Computed values

We ran SCAN on SnZrWSe6 (P3m1) (at 4 GPa) and found that its DOS within ~0.2 eV of E_F is 0.210 states/eV per atom.

When ZrTi₃O₈ (P2) (+1.6% [001] uniaxial strain, lateral dimensions fixed) is calculated with PBEsol (remark: doubtful), the electron band mass is 3.68 m0.

When mercuric fluoride (HgF₂) (Fm3̄m) is calculated with r²SCAN, the G_H is 18.55 GPa, the Hill-averaged Young's modulus is 52.57 GPa, the C11 is 158.8 GPa, the C12 is 79.10 GPa and the C44 is 10.49 GPa.

We ran PBE on lithium scandium tetrafluoride (LiScF₄) (R3̄m) (under 5 GPa) and found that its ΔV/V is -6.782 %.

When MgTiS₃ (P1) is calculated with LDA, the average volume per atom is 18.8 A^3/atom.

We ran PBEsol on yttrium oxytelluride (Y₂O₂Te) (I4/mmm) ((001)-plane biaxial strain: +2%) and found that its hole eff. mass (directional harmonic avg.) is 0.429 m0, its strain-induced change in total energy is 9.193 meV per atom and its mean biaxial stress (tension positive) is 3.931 GPa.

When Ga₂AlAs₃ (I4̄m2) is calculated with PBE0@PBE, the calculated band gap E_g is 1.94 eV.

We ran LDA on CrMoO₆ (P42₁2) and found that its ρ_calc is 4.086 g/cm^3, its average distance from each atom to its closest neighbor is 1.726 Å, its lattice parameter along the a axis is 4.927 Å, its lattice parameter c is 8.169 Å and its ⟨d_NN⟩ (Cr site, 5-fold coordination) is 1.738 Å.

We ran PET-OMat-S (machine-learned potential) on Sr₂Ga₃Al₅ (P2) (under 1 GPa) and found that its average volume per atom is 21.6 A^3/atom.

When Ag₃PS₃ (R3c) is calculated with HSE06@PBE, the calculated band gap E_g is 2.05 eV.

When CaHfMn₄Si₄ (C2/m) is calculated with PET-OMat-S (machine-learned potential), the ΔH_f is -0.50 eV atom⁻¹.

We ran LDA on Ni₂InAl₃ (Fmm2) and found that its DOS within ~0.2 eV of E_F is 0.436 states/eV per atom.

When sodium germanate (Na₂GeO₃) (Cmc2₁) (under 20 GPa) is calculated with HSE06@PBE, the calculated band gap E_g is 4.76 eV.

When Ba₂SnTiO₆ (P4/mmm) ((110)-plane biaxial strain: -3%) is calculated with PBEsol, the strain-induced change in total energy is 27.71 meV per atom and the mean biaxial stress (tension positive) is -11.51 GPa.

When InAl₄ (I4/mmm) is calculated with vdW-DF-cx, the calculated band gap E_g is 0.00 eV.

In experiments on TeO2 (P43212), the volume is 14.66 Å³/atom (diffraction). When alpha-tellurium dioxide is calculated with PET-MAD-S 1.6 (machine-learned potential), the average volume per atom is 15.0 A^3/atom.

We ran PBEsol on HgZnSe₂ (R3m) ((0001)-plane biaxial strain: -1%) and found that its average volume per atom is 25.2 A^3/atom.

We ran PBE+D3(BJ) on Sn₂SSe₂Te (P3m1) ((0001)-plane biaxial strain: +1%) and found that its DOS within ~0.2 eV of E_F is 0.217 states/eV per atom, its strain-induced change in total energy is 1.521 meV per atom and its mean biaxial stress (tension positive) is 0.952 GPa.

When Ti2N (I41/amd) at ambient pressure is measured, a = 4.149, c = 8.786 Å (powder neutron diffraction). When Ti2N (P42/mnm) at ambient pressure is measured, the density is 4.913 g/cm³ (X-ray density). We ran PBEsol on delta′-dititanium nitride (I4₁/amd) (under 2.5 GPa) and found that its lattice parameter along the a axis is 4.093 Å, its lattice parameter c is 8.725 Å, its ρ_calc is 4.986 g/cm^3, its average distance from each atom to its closest neighbor is 2.026 Å, its shortest Ti–neighbor distance in the first coordination shell is 2.026 Å and its maximum first-shell Ti–neighbour separation r_max is 2.053 Å.

We ran PBEsol on Mn₂Cu₃ (I4/mmm) (-1% uniaxial strain parallel to [100]) and found that its calculated band gap E_g is 0.00 eV.

When YAlN₂ (P3m1) is calculated with PET-OMat-S (machine-learned potential), the G_H is 44.30 GPa, the Hill-averaged Young's modulus is 119.4 GPa, the C11 is 197.3 GPa, the C12 is 82.36 GPa, the C13 is 103.8 GPa and the C33 is 205.2 GPa.

In experiments on WO2 (P21/c), the formation enthalpy is -589.5 kJ/mol (298.15 K). We ran PBE on rutile WO2 (P42/mnm) and found that its ΔH_f is -1.85 eV atom⁻¹.

When Sc₃NiC₄ (Immm) is calculated with PBEsol, the DOS within ~0.2 eV of E_F is 0.282 states/eV per atom.

We ran optB88-vdW on Ba₂ZrTiO₆ (Fm3̄m) (+1% [001] uniaxial strain, lateral dimensions fixed) (remark: doubtful: it includes the strain energy of another functional's geometry) and found that its strain-induced change in total energy is -4.389 meV per atom.